crystal & case & functional & largest spin moment on one atom [μB] & expt. \\
\hline
daubréelite (iron chromium sulfide) & at 2.5 gigapascals & PBEsol & 2.923 & FeCr2S4 (Fd-3m): ordered moment 3.69 μB (for Fe, at 4 K, by neutron diffraction, on a powder) \\